Computed values

The (211) facet of Cu2HfIn (space group Fm-3m) was studied in r2SCAN, where its work function φ equals 3.98 eV. Experiment gives MnGe (B20, P213) a saturation moment per atom of 0.95 μB (in a saturating field, 5 K, approximate; field-induced technical saturation above about 13 T, helimagnet, magnetization curves). Experiment gives MnGe (P213) an ordered moment of 1.81 μB (for Mn, in a model of a helix of constant moment, at 1.8 K, by neutron diffraction, on a powder). Within r2SCAN, MnGe (space group P4/mmm) is found to have a largest site-resolved magnetic moment of 3.80 μB, a magnetization of 0.00 T, an unsigned degree of spin polarisation at EF of 0.00 % and a min(E_non-FM) − EFM of -147 meV per magnetic atom. The (021) surface of ScZr2Ni (space group Cmcm) (no spin) was studied in r2SCAN, where its surface energy per unit area equals 1.79 J m-2. hexagonal NdPO4 was studied in HSE06 (remark: 4f levels left out), where its computed direct band gap equals 7.03 eV. Within r2SCAN, Fe5Al3B2 (space group P4/mbm) is found to have a total magnetic moment per atom of 0.00 μ_B/atom. Within r2SCAN, U2Ru6B (space group Fm-3m) is found to have a total magnetic moment per atom of 0.00 μ_B/atom. The (110) facet of LaAsO4 (space group P2_1/c) was studied in r²SCAN+rVV10, where its surface energy per unit area equals 0.85 J m-2. Fe2P-type Pd2Ge was studied in r2SCAN, where its total magnetic moment per atom equals 0.00 μ_B/atom. n = 2 Ruddlesden–Popper Sr3Ti2O7 was studied in HSE06 with spin-orbit coupling where it matters, at 300 K, where its density of states effective mass for electrons mde with the HSE06 hybrid functional equals 1.40 m_e. calcite-type InBO3 (space group R-3c) was studied in r2SCAN, where its Wulff shape elongation equals 1, its flatness of the Wulff polyhedron equals 1.34, its fraction of the Wulff shape covered by the predominant {hkl} family equals 75 %, its weighted surface energy of the Wulff shape equals 0.998 J m-2, its formation energy of a 5 nm nanoparticle equals -2.198 eV atom⁻¹ and its Wadell sphericity of the Wulff polyhedron equals 0.88. Within r2SCAN, Bi5Fe2O12 (space group C2/m) is found to have a total magnetic moment per atom of 0.00 μ_B/atom. Tb5Se4 (space group R-3m) was studied in r²SCAN+rVV10 (remark: 4f moments left out), where its total magnetic moment per atom equals 0.00 μ_B/atom. Within r2SCAN, Y2PbO (space group P4/nmm) is found to have a volume of 22.4 Å³/atom. TaIr3Al2 (space group P4/mmm) was studied in r2SCAN, where its calculated density equals 15.86 g/cm3, its energy above the lowest-energy combination of other phases equals -3 meV per atom, its cohesive energy equals 7.03 eV atom⁻¹ and its D(EF) equals 0.26 per eV per atom. Within r²SCAN+rVV10, TiTaTe4 (space group P-3m1) is found to have a computed band-gap energy of 0.00 eV. geikielite (MgTiO3) was studied in DD-RSH-CAM, where its computed energy by which the lowest direct gap exceeds the band gap with the DD-RSH-CAM functional equals 0.02 eV. Within r²SCAN, against HSE06's band edges, substitutional Ga on the Sn site (Ga_Sn) in ordered CdSn0.5Si0.5P2 (space group I-4) is found to have a donor transition level below the conduction band minimum of 1.93 eV. Within r2SCAN, HfPd (space group Pm-3m) is found to have a calculated density of 13.06 g/cm3, an energy above the lowest-energy combination of other phases of 87 meV per atom, a cohesive energy of 5.83 eV atom⁻¹ and a D(EF) of 0.83 per eV per atom. The (10-1) surface of BaBS3 (space group P21/c) was studied in r²SCAN+rVV10, where its surface energy per unit area equals 0.52 J m-2. Within r²SCAN+rVV10, CuAu6Al2 (space group Fmmm) is found to have a volume of 15.9 Å³/atom. The (113) facet of CeHfNi2 (space group Amm2) (spin-unpolarized) was studied in r2SCAN, where its surface energy per unit area equals 1.57 J m-2. Within r2SCAN, Fe3Pt4Cu (space group P4/mmm) is found to have a G-modulus of 81 GPa and a Young's modulus of 217 GPa. Y5CuTe4 (space group I4/m) was studied in r²SCAN+rVV10, where its calculated density equals 6.01 g/cm3, its energy above the lowest-energy combination of other phases equals 34 meV per atom, its cohesive energy equals 4.87 eV atom⁻¹ and its D(EF) equals 0.32 per eV per atom. The (100) facet of wolframite InTaO4 was studied in r²SCAN+rVV10, where its VBM depth below vacuum (semi-local functional) equals 6.10 eV and its electron affinity (semilocal DFT) equals 1.81 eV. Within r²SCAN+U, BaSr11Co6Si12O42 (space group P1) is found to have an E_f of -3.02 eV atom⁻¹. Ca8Nb7VO24(O2)4 (space group P1) was studied in r2SCAN, where its E_f equals -2.84 eV atom⁻¹. Within the study of adsorption in HSE06 (starting from r²SCAN+rVV10's structures), the (010) surface of MgZn2Se3 (space group Imm2) is found to have a ΔE_O* (HSE06) of 2.03 eV, a ΔE_S* (HSE06) of 0.95 eV and a ΔΔE_ads(O − S) from HSE06 hybrid DFT of 1.09 eV. The (11-3) surface of Hg2I3Br (space group Cm) was studied in r²SCAN+rVV10, where its surface energy per unit area equals 0.16 J m-2. Within r²SCAN with the RPA's correction, a neutral N-site vacancy (V_N) in β-NbON is found to have a N vacancy formation energy with RPA correction of 2.00 eV. Within r2SCAN, the (10-12) facet of Zr2PbN (space group P6_3/mmc) is found to have a work function φ of 3.54 eV. Within r2SCAN, Ru7IrO16 (space group Immm) is found to have a computed band-gap energy of 0.00 eV. Within r²SCAN+rVV10, SnIr2O6 (space group P-31m) is found to have an E_f of -1.12 eV atom⁻¹.